Task: estimate the r2SCAN result for the Cd<sub>Al</sub> defect (site 1 of 2) in ScInAl<sub>2</sub>N<sub>4</sub> (#25) (on 1 of 8 sublattice sites).
Answer: energy of substitution 5.27 eV

Q: What does r²SCAN+rVV10 give for Ti<sub>2</sub>ZrMoSe<sub>3</sub>S<sub>5</sub> (#8)?
A: The net magnetization is 0.17 Bohr magnetons per atom.

Q: What does r2SCAN give for the Cu<sub>Mn</sub> defect in TiMoMn<sub>4</sub> (#216) (on 1 of 16 sublattice sites)?
A: The energy of substitution is 0.17 eV.

Task: estimate the DD-PBE0 result for alpha-PbO2-type GeO<sub>2</sub>.
Answer: calculated max. energy gap near E<sub>F</sub> 4.651 eV and calculated ε(lowest unoccupied) − ε(highest occupied) 4.651 eV
Measurements on GeO2 (rutile, P42/mnm) find a band gap of 4.68 eV (10 K, optical absorption).

Q: What does r2SCAN give for a neutral Pt vacancy in La3Pt2Si4 (C2/m) (27-atom cell)?
A: The average outward movement of the atoms coordinating the defect site is 0.067 angstrom and the maximum host-atom displacement Δr<sub>max</sub> is 0.080 angstrom.

Q: What does HSE06 give for the AuSnAs (100) surface (#5) (d<sub>slab</sub> = 6.7 Å)?
A: The calculated band gap is 0.00 eV.

Task: estimate the PBEsol result for HfPtNiZn (#119).
Answer: volume per atom 14.6 Å³ per atom

Task: estimate the optB88-vdW result for the Cr<sub>Fe</sub><sup>0</sup> defect in CaTi2O4-type FeCr<sub>2</sub>O<sub>4</sub> (calculated in a cell of 42 atoms) (remark: doubtful).
Answer: net spin magnetic moment per cell 0.170 Bohr magnetons and highest spin magnetic moment among all atomic sites 3.530 Bohr magnetons